First-principles data

Within r2SCAN meta-GGA, the Ti5As3(021) surface [Pnma] is found to have a surface energy of 1.5 J/m². In4HgNa [Cmmm] was studied in the bands' velocities (r²SCAN, with PBEsol's spin-orbit correction), where its plasma energy in r2SCAN, with any correction for spin-orbit coupling equals 7.11 eV. ScAlO3 perovskite [Pnma] was studied in HSE06, on the structure from r²SCAN, of the electrons alone, at long wavelengths, where its birefringence in HSE06 equals 0.046 and its refractive index in HSE06 equals 1.970. Within r²SCAN+U, CuBa2F6 [Cmce] is found to have a bulk modulus of 60 GPa. Within r2SCAN meta-GGA, Ni6TbGe4 [P-6m2] (remark: 4f moments left out) is found to have a net moment of 0.0 μB per atom. zircon VGdO4 was studied in HSE06, on the structure from r²SCAN+U, of the electrons alone, at long wavelengths, where its birefringence equals 0.184 and its refractive index equals 1.957. the Pd2MgCa2(112) surface [Immm] was studied in GGA-PBEsol, where its work function equals 3.3 eV. Within r2SCAN meta-GGA, theta-Al2Cu is found to have a shear modulus of 43 GPa and a Young's modulus of 114 GPa. In the lab, it shows a shear modulus of 41.4 GPa (4.2 K, ultrasonic pulse-echo) and a Young's modulus of 109.9 GPa (theta phase, 4.2 K, pulse-echo-overlap ultrasound). The (010) surface of Cs3AuGe4 [Pmmn] was studied in r2SCAN meta-GGA, where its ionization potential equals 1.1 eV. Sc5CO5 [C2/m] was studied in anisotropic Eliashberg theory in r²SCAN, where its superconducting temperature by anisotropic Eliashberg theory in r2SCAN equals 0.0 K. Within r2SCAN meta-GGA, zircon-type ScPO4 [I41/amd] is found to have a bulk modulus of 171 GPa. Within r2SCAN meta-GGA, the Zr2HfC2(11-1) surface [C2/c] is found to have a work function of 3.4 eV.